## TaC2 [P6/mmm]
r²SCAN results
atomic volume: 9.2 Å^3/atom

## YCuP2 [I-4m2]
GGA-PBEsol results
atomic volume: 17.1 Å^3/atom
expt.: YCuP2 (Cmme): volume = 17.13 Å³/atom (diffraction)

## TaOI2 [C2/m]
rVV10 results
atomic volume: 27.4 Å^3/atom
expt.: volume = 26.61 Å³/atom (293 K, diffraction)

## Cs2NaAlBr6 [Fm-3m]
r²SCAN+D3(BJ) results
atomic volume: 31.5 Å^3/atom

## BaInGa3 [I-4m2], +3% biaxial strain in the (001) plane
MS2 results
atomic volume: 24.6 Å^3/atom

## Mo7Ir [Pm-3]
GGA-PBEsol results
atomic volume: 15.3 Å^3/atom

## Y2FeZnC [P4/mmm], +3.6% strain applied along the [110] axis
HSE results
atomic volume: 18.0 Å^3/atom

## Ca2MgO3 [Immm], at 3 GPa
vdW-DF-cx results
atomic volume: 12.2 Å^3/atom

## MgTi4InN2 [P-6m2]
r²SCAN+SOC results
atomic volume: 14.5 Å^3/atom

## RuRh2Pd [P4/mmm]
MACE-MPA-0 (machine-learned potential) results
atomic volume: 14.4 Å^3/atom

## Hg2PtCu3 [P-3m1]
PET-OMat-S (machine-learned potential) results
atomic volume: 15.6 Å^3/atom

## zinc-blende Si0.5Ge0.5, under biaxial strain of -1.2% in the (110) plane
GGA-PBEsol results
atomic volume: 20.9 Å^3/atom

## RuAsP [Pmn21], under biaxial strain of +1% in the (001) plane
GGA-PBEsol results
atomic volume: 15.7 Å^3/atom

## BiAs3S2Te4 [R3m]
PET-OMat-S+D3(BJ) (machine-learned potential) results
atomic volume: 25.9 Å^3/atom

## Cd2SSe [P-4m2]
GGA-PBEsol results
atomic volume: 26.4 Å^3/atom

## Cu2SnO2 [C2/c]
PET-MAD-S 1.6 (machine-learned potential) results
atomic volume: 13.7 Å^3/atom